DFT results

formula  symmetry  case  theory  calculated band gap [eV]  experiment
Mg-Y-Pd-Rh compound MgYPdRh  No. 216  -  sX-LDA  0.00  -
tetragonal Cu2HgI4  -  uniaxial strain ∥ [001]: -3%  RS-DDH  2.11  Cu2HgI4 (I-42m): band gap 1.96 eV (film, optical measurement)